DFT results

We ran r2SCAN meta-GGA on Ru7Pt (Fmm2, no. 42) and found that its V/N is 13.7 Å³ per atom. We ran rVV10 on rhombohedral MoS2 (ε_[1-100] = +1%, uniaxial) and found that its theoretical energy band gap is 0.80 eV. We ran HSE06+D3 on Br2ICl (C2/m) (+1.5% biaxial strain in the (001) plane) and found that its theoretical energy band gap is 2.27 eV. We ran PET-OMat-S (machine-learned potential) on Ti3Mo (Amm2) and found that its Voigt–Reuss–Hill shear modulus is 40.53 GPa, its VRH-averaged elastic modulus E is 109.9 GPa, its Poisson's ratio (Hill) is 0.356, its longitudinal wave velocity of the polycrystalline aggregate is 5.515 km s⁻¹, its S-wave velocity of the polycrystalline material is 2.611 km s⁻¹ and its θD from elastic constants is 342.0 K. When Ti0.75Mo0.25 (alloy, bcc (β), Im-3m) is measured, the Debye temperature is 320 K (calorimetric, low-temperature specific heat). When TiCuGa2 (P4/mmm, no. 123) is calculated with HSE06 hybrid DFT, the formation energy per atom is -0.41 eV per atom. We ran HSE06 hybrid DFT on Bi2CrAlO6 (R3, no. 146) (in the Bi2CrGaO6 lattice) and found that its softest optical mode frequency at q = 0 (negative if unstable) is 67.89 cm-1. We ran PET-MAD-S 1.6+D3(BJ) (machine-learned potential) on AgAlTeSe (I2_12_12_1, no. 24) and found that its Voigt–Reuss–Hill shear modulus is 15.12 GPa, its VRH-averaged elastic modulus E is 41.24 GPa, its maximum phonon frequency at Γ (simulation cell) is 342.5 cm-1, its ΔE_mix vs. I-42d AgAlTe2 and I-42d AgAlSe2 is 13.11 meV atom⁻¹, its Poisson's ratio (Hill) is 0.364 and its longitudinal wave velocity of the polycrystalline aggregate is 3.671 km s⁻¹. When PdPtAgGa (I4/mmm) is calculated with WC, the electronic density of states near the Fermi level (within about 0.4 eV) is 0.274 states/eV per atom. We ran DFT (PBEsol) on Ti4SiSn (C2/m) (on the lattice of Ti4AlSn) and found that its electron-phonon mass enhancement parameter λ is 0.448 and its electronic mean free path at room temperature is 3.020 nm. We ran rev-vdW-DF2+U on spinel MgV2O4 (Fd-3m) (remark: not the ground state) and found that its net spin moment is 0.57 μB per atom. When Nb2WMoC4 (Cm, no. 8) is calculated with DFT (PBEsol), the electronic density of states near the Fermi level (within about 0.2 eV) is 0.526 states/eV per atom, the Voigt–Reuss–Hill shear modulus is 179.8 GPa, the VRH-averaged elastic modulus E is 456.9 GPa, the Poisson's ratio (Hill) is 0.271, the longitudinal wave velocity of the polycrystalline aggregate is 7.595 km s⁻¹ and the S-wave velocity of the polycrystalline material is 4.260 km s⁻¹. We ran HSE06 hybrid DFT on BaZnS2O8 (R-3, no. 148) and found that its effective mass of electrons is 0.51 m0. We ran r2SCAN meta-GGA on ScIr2Ga (Fm-3m, no. 225) and found that its V/N is 15.0 Å³ per atom. When ZnGa2SnN4 (I-4, no. 82) is calculated with HSE06 hybrid DFT, the theoretical Eg (direct) is 1.947 eV and the hole conductivity effective mass (directional harmonic mean) is 0.350 m0. When Mg3BeS2Se2 (R3m) is calculated with PET-MAD-S 1.6 (machine-learned potential), the V/N is 22.3 Å³ per atom. When InGaSe2 (Cm) is calculated with r2SCAN meta-GGA, the V/N is 27.5 Å³ per atom. We ran r2SCAN meta-GGA on SrCaNBr (R3m, no. 160) and found that its effective mass of electrons is 0.56 m0. We ran PBEsol+D3(BJ) on Al2Se3 (Cc, no. 9) (under biaxial strain of +2% in the (001) plane) and found that its V/N is 24.1 Å³ per atom. Measurements on unstrained Al2Se3 (Cc) find a volume of 24.63 Å³/atom (diffraction). We ran r2SCAN meta-GGA on Mg3Hg2Se5 (R3m) and found that its effective mass of electrons is 0.10 m0. We ran vdW-DF3-opt2 on Zr3S3Se2Te (P3m1, no. 156) and found that its formation energy per atom is -1.46 eV per atom. When Sc2Zr3Zn2 (R3m) is calculated with HSE06 hybrid DFT, the formation energy per atom is -0.17 eV per atom. When In3GaSbAs3 (Amm2, no. 38) is calculated with r2SCAN meta-GGA (remark: without LO-TO splitting), the top zone-centre optical mode is 231 cm-1. When AgIn2AsTe2 (I-4m2, no. 119) is calculated with HSE06 hybrid DFT, the theoretical Eg (direct) is 0.482 eV and the hole conductivity effective mass (directional harmonic mean) is 0.124 m0. When C4F12P2 (P-1, no. 2) is calculated with HSE06+D3(BJ) (remark: without LO-TO splitting), the top zone-centre optical mode is 1232 cm-1.